DFT results

Al3PAs2 in Cm, #8 | PBE+D3 | orientationally averaged effective hole mass (harmonic average): 0.273 m₀
CdHgS2 in P3m1 | PBE+D3(BJ) | calculated energy band gap: 0.22 eV
VHfS2Se2, sheet, +2% uniaxial strain along a shortest lattice vector | MACE-MPA-0 (machine-learned potential) | strain-induced change in total energy: 2.657 meV per atom | uniaxial stress (tension positive): 1.155 N/m
SnCl4 in P2/c, #13 | DFT (PBE) | CBM effective mass: 0.72 m₀
Hf3SnO8 in C222 | PET-OMat-S (machine-learned potential) | cell volume per atom: 14.2 A^3/atom
AlC in P63/mmc, #194 | BLYP | calculated energy band gap: 0.00 eV
magnesite (MgCO3) in R-3c, #167, ε_biax = +3% in the (11-20) plane, all other strains zero | MACE-MPA-0 (machine-learned potential) | strain-induced change in total energy: 11.93 meV per atom | mean biaxial stress (tension positive): 6.023 GPa
AlGa2Sb3 in P3m1, #156 | DFT (PBEsol) | elastic constant C33: 105.3 GPa | elastic constant C44: 26.96 GPa | Poisson's ratio (Hill): 0.260 | hardness (Vickers, empirical estimate): 4.602 GPa | speed of sound (longitudinal, polycrystalline): 4.285 km s⁻¹ | transverse sound velocity vt of the polycrystalline aggregate: 2.440 km s⁻¹
Ge6SSe2Te3 in C2/m, #12 | HSE06@PBE | calculated energy band gap: 0.44 eV
Bi2SnZn in R3m, #160 | MS2 | DOS within ~0.2 eV of EF: 0.155 states/eV per atom | average band velocity magnitude at EF: 6.201 10⁵ m/s
VTi2ZrSi4 in Pmmm, #47, at a pressure of 12 GPa | DFT (r2SCAN) | d_max from Si to its first coordination shell: 2.876 Å | ΔV/V0: -7.412 %
ZrSSe in P63mc, #186 | r2SCAN+rVV10 (remark: doubtful) | DOS within ~0.2 eV of EF: 0.084 states/eV per atom
ordered Mg0.5Zn0.5O in R-3m, #166, uniaxial strain ε = +1% along [1-100] | DFT (PBE) | cell volume per atom: 10.0 A^3/atom
ZrCu in Cm, #8, ε_biax = +3% in the (010) plane | DFT (PBEsol) | d_max from Zr to its first coordination shell: 3.370 Å | (010) out-of-plane strain: -3.091 %
CuAu-ordered GaAs0.5P0.5, ε_biax = -4.5% in the (001) plane | DFT (PBEsol) | orientationally averaged effective hole mass (harmonic average): 0.155 m₀ | strain-induced change in total energy: 38.78 meV per atom | mean biaxial stress (tension positive): -6.740 GPa
rocksalt TiN | vdW-DF-C09 | DOS within ~0.2 eV of EF: 0.404 states/eV per atom | average band velocity magnitude at EF: 7.331 10⁵ m/s
W4Nb in C2/m, #12 | DFT (PBE) | ρ_calc: 16.71 g/cm^3 | average nearest-neighbor distance: 2.751 Å | lattice parameter along the a axis: 13.22 Å | cell parameter along the b axis: 4.532 Å | unit-cell edge length c: 2.774 Å | β (conventional cell): 98.04 deg
Bi2Cu2AgNi3 in Pmm2, #25, uniaxial strain ε = -0.8% along [010] | SevenNet-0 (machine-learned potential) (remark: doubtful: it relaxed to a cell whose proportions differ from the given one's by over 8%) | cell volume per atom: 16.6 A^3/atom
CdHgZnTe3 in P3m1, -1.2% biaxial strain in the (0001) plane | DFT (PBEsol) (remark: without LO-TO splitting) | maximum zone-center phonon frequency (no LO-TO splitting): 180 1/cm
antifluorite SnMg2 | AM05 | cell volume per atom: 25.9 A^3/atom [observed: volume = 25.80 Å³/atom (diffraction)]
HfZr2Pb3O9 in Amm2, #38 | SevenNet-l3i5 (machine-learned potential) (remark: without LO-TO splitting) | maximum zone-center phonon frequency (no LO-TO splitting): 719 1/cm
Ga5Sb4Bi in R3m, #160 | DFT (PBE) | calculated energy band gap: 0.00 eV
NiSnPF in P4/mmm, #123 | DFT (PBEsol) | DOS within ~0.2 eV of EF: 1.090 states/eV per atom | average band velocity magnitude at EF: 2.298 10⁵ m/s | spin polarization near the Fermi level: -79.37 % | maximum local spin moment: 0.691 μB
LiNiGa in P-62m | DFT-LDA | ρ_calc: 6.340 g/cm^3 | average nearest-neighbor distance: 2.457 Å | lattice parameter along the a axis: 6.928 Å | unit-cell edge length c: 2.558 Å | mean distance between the lithium site and the 13 closest atoms: 2.599 Å
Ni2CoSi6 in Immm, #71 | DFT (PBE) | formation enthalpy: -0.39 eV per atom
low clinoenstatite MgSiO3, ε_biax = -1.6% in the (010) plane | HSEsol | calculated direct gap Eg,dir: 6.738 eV [observed: unstrained MgSiO3 (enstatite, Pbca): band gap = 8.8 eV (300 K, normal-incidence specular reflectance)]
HgCd2S3 in Imm2, #44, ε_biax = -2.25% in the (001) plane | DFT (PBE) | strain-induced change in total energy: 3.719 meV per atom | mean biaxial stress (tension positive): -0.997 GPa
GeTiO4 in Pmmm | rigid-ion Morse (force field) | cell volume per atom: 9.9 A^3/atom
A15 AuTi3, ε_biax = +1% in the (001) plane | DFT (r2SCAN) | ρ_calc: 8.478 g/cm^3 | average nearest-neighbor distance: 2.621 Å | minimum first-shell distance around Ti: 2.527 Å | d_max from Ti to its first coordination shell: 3.140 Å | (001) out-of-plane strain: -0.650 %
NiPtGe2 in Pmn21, #31, uniaxial strain ε = +3% along [001] | DFT (PBEsol) (remark: doubtful: it includes the strain energy of another functional's geometry) | strain-induced change in total energy: 10.40 meV per atom
ordered Si0.5Ge0.5 in R3m, #160, ε_biax = +1% in the (11-20) plane | DFT (r2SCAN) | CBM effective mass: 0.28 m₀
TiSn3Se8 in P2/m, +1.5% biaxial strain in the (100) plane | r2SCAN+D3(BJ) | cell volume per atom: 25.7 A^3/atom